Computed values

Within DFT (r2SCAN), Sn3Ge2Si3 (space group P3m1, #156) (under 2 GPa) is found to have an average volume per atom of 25.2 Å^3/atom.
Within MACE-MPA-0 (machine-learned potential), Zn4Mg4S7Se (space group P3m1, #156) (biaxially strained by +3% in the (10-10) plane) is found to have an average volume per atom of 22.9 Å^3/atom.
Measurements on AuTa3 (Pm-3n) at ambient pressure find a volume of 17.78 Å³/atom (diffraction). AuTa3 (space group Cmmm, #65) (under 8 GPa) was studied in HSE12s, where its average volume per atom equals 17.1 Å^3/atom.
Within hybrid DFT (HSE06), Pb5S2SeTe2 (space group I4mm, #107) (under 4 GPa) is found to have an average volume per atom of 28.4 Å^3/atom.
Al5InAs3P3 (space group P3m1, #156) was studied in DFT (r2SCAN), where its average volume per atom equals 22.5 Å^3/atom.
Within hybrid DFT (HSE06), MnNi2Mg3 (space group P4/mmm) (remark: not the ground state; doubtful: it relaxed to a cell whose proportions differ from the given one's by over 8%) is found to have an average volume per atom of 16.1 Å^3/atom.
In2Sb2Se3Te3 (space group P2/m) was studied in rVV10, where its average volume per atom equals 30.2 Å^3/atom.
LaGaN2 (space group P3121) (-1.2% uniaxial strain along [0001]) was studied in DFT (r2SCAN), where its average volume per atom equals 15.1 Å^3/atom.
Within DFT (r2SCAN), Pb4SSeTe2 (space group C2/m, #12) is found to have an average volume per atom of 31.3 Å^3/atom.
Measurements on C28H26N4S4 (P-1) find a volume of 10.55 Å³/atom (133 K, diffraction). C28H26N4S4 (space group P-1, #2) was studied in rVV10 (remark: doubtful: the cell isn't fully relaxed), where its average volume per atom equals 10.1 Å^3/atom.
Within DFT (r2SCAN), scheelite-type SmAsO4 (biaxially strained by -0.8% in the (001) plane) is found to have an average volume per atom of 12.3 Å^3/atom.
Within DFT (r2SCAN), Cu5Lu (space group P6/mmm, #191) is found to have an average volume per atom of 14.2 Å^3/atom.
SnLa2Br2 (space group R-3m, #166) (biaxially strained by +1% in the (0001) plane) was studied in rVV10, where its average volume per atom equals 36.3 Å^3/atom.
Within DFT (r2SCAN), InAlN2 (space group Pca21) is found to have an average volume per atom of 12.7 Å^3/atom.
NaK7O4 (space group Imm2, #44) was studied in DFT (r2SCAN), where its average volume per atom equals 24.2 Å^3/atom.
Experimentally, CuMn2O4 (Fd-3m) has a volume of 10.25 Å³/atom (diffraction). CuMn2O4 (space group Fd-3m) (spins parallel) was studied in DFT (PBEsol), where its average volume per atom equals 9.6 Å^3/atom.
Ga5AgCu3 (space group I-4m2, #119) was studied in PET-OMAD-S (machine-learned potential), where its average volume per atom equals 16.0 Å^3/atom.
Within vdW-DF3-opt2, GaLiK2F6 (space group Fm-3m, #225) is found to have an average volume per atom of 12.6 Å^3/atom.
When unstrained SiC (51-layer polytype, R3m) is measured, the volume is 10.34 Å³/atom (diffraction). Within Tersoff (force field), 51R-SiC (uniaxially strained by +1.2% along [0001]) is found to have an average volume per atom of 10.2 Å^3/atom.
In the lab, unstrained TaInO4 (P2/c) shows a volume of 11.98 Å³/atom (diffraction). Within optB88-vdW, TaInO4 (space group Cmcm, #63) (biaxially strained by -2.4% in the (001) plane) is found to have an average volume per atom of 14.7 Å^3/atom.
When NbS (P63/mmc) is measured, the volume is 15.42 Å³/atom (diffraction). Within MACE-MPA-0 (machine-learned potential), NiAs-type NbS (space group P63/mmc) is found to have an average volume per atom of 15.7 Å^3/atom.
Within rVV10, W3MoTe8 (space group Cc, #9) is found to have an average volume per atom of 27.0 Å^3/atom.
Within hybrid DFT (HSE06), Pd3Se4 (space group Fd-3m, #227) is found to have an average volume per atom of 20.7 Å^3/atom.
Al4Co2RhRu (space group I4/mmm, #139) was studied in DFT (PBEsol), where its average volume per atom equals 12.2 Å^3/atom.
Fr2AsOF5 (space group I4mm, #107) (uniaxially strained by -1.6% along [110]) was studied in r2SCAN+D4, where its average volume per atom equals 21.4 Å^3/atom.
Experimentally, unstrained C5H6N2O4 (P-1) has a volume of 9.88 Å³/atom (293 K, diffraction). Within r2SCAN+D3(BJ)-ATM, C5H6N2O4 (space group P-1) (+3% biaxial strain in the (010) plane) is found to have an average volume per atom of 9.7 Å^3/atom.
MgCaPF (space group P4/nmm, #129) was studied in r2SCAN+rVV10, where its average volume per atom equals 17.7 Å^3/atom.
Fe2Y4Mg3 (space group P2/m, #10) was studied in DFT (r2SCAN), where its average volume per atom equals 24.8 Å^3/atom.
Co3FeSi2 (space group C2/m, #12) (C2/m-ordered, unlike-pair fraction 41%) was studied in PET-OMat-S (machine-learned potential), where its average volume per atom equals 10.7 Å^3/atom.
Within PET-MAD-S 1.6 (machine-learned potential), In3Ga3P5As (space group P3m1) (-1% uniaxial strain along [1-100]) is found to have an average volume per atom of 23.3 Å^3/atom.
Within SevenNet-0 (machine-learned potential), FeTiSb (space group P63mc, #186) (remark: doubtful: it relaxed to a cell whose proportions differ from the given one's by over 8%) is found to have an average volume per atom of 16.7 Å^3/atom.
Ga5PAs4 (space group Imm2) (+1.5% biaxial strain in the (001) plane) was studied in DFT (LDA), where its average volume per atom equals 22.2 Å^3/atom.